Computed values

In the lab, CaZn2P2 (P-3m1) shows a thermal conductivity of 3.3 W/(m K) (295 K, experimental lattice thermal conductivity). According to Boltzmann equation in r²SCAN+rVV10, CaZn2P2 (P-3m1) has a share of the lattice thermal conductivity that is tunnelling between modes at 300 K by the Boltzmann equation in r2SCAN of 1.69 %, a ratio of the best direction's lattice thermal conductivity to the worst's at 300 K by the Boltzmann equation in r2SCAN of 1.51, a lattice thermal conductivity in its worst direction at 300 K by the Boltzmann equation in r2SCAN of 5.30 W/(m K), a mean width of the phonons, as a share of their frequency, at 300 K by the Boltzmann equation in r2SCAN of 2.18 % and a mean lattice thermal conductivity in r2SCAN with dispersion forces at 300 K of 7.09 W/(m K).

According to r²SCAN, the (012) surface of Co2NiGe2 (Pmma) has a surface energy of 1.74 J/m².

Experiment gives As2Te3 (monoclinic, C2/m) a formation enthalpy of -37.7 kJ/mol (298.15 K). At the vdW-DF-cx level, β-diarsenic tritelluride (R-3m) shows a formation energy of -0.01 eV per atom.

At the Boltzmann equation in r²SCAN level, CuGa2AsS2 (I-4m2) shows a share of the lattice thermal conductivity that is tunnelling between modes at 300 K by the Boltzmann equation in r2SCAN of 1.10 %, a ratio of the best direction's lattice thermal conductivity to the worst's at 300 K by the Boltzmann equation in r2SCAN of 1.54, a lattice thermal conductivity in its worst direction at 300 K by the Boltzmann equation in r2SCAN of 7.45 W/(m K), a mean width of the phonons, as a share of their frequency, at 300 K by the Boltzmann equation in r2SCAN of 1.75 % and a mean lattice thermal conductivity in r2SCAN at 300 K of 10.1 W/(m K).